Computed values

DFT-PBEsol run on ordered Hf0.125Zr0.875 (Immm) finished: theoretical band gap = 0.00 eV
HSE12s run on AuHgNi10 (C2/m), under +4.5% shear between [010] and [100] finished: theoretical band gap = 0.00 eV
DFT-HSE06 run on Al3Se2Te2 (C2/m), (100) plane strained biaxially by +0.75% finished: theoretical band gap = 0.00 eV
DFT-HSE06 run on BO2SeY (Cmc21), +2.4% strain applied along the [010] axis finished: theoretical band gap = 3.42 eV [experiment: unstrained BO2SeY (Cmc21): band gap = 3.45 eV (optical)]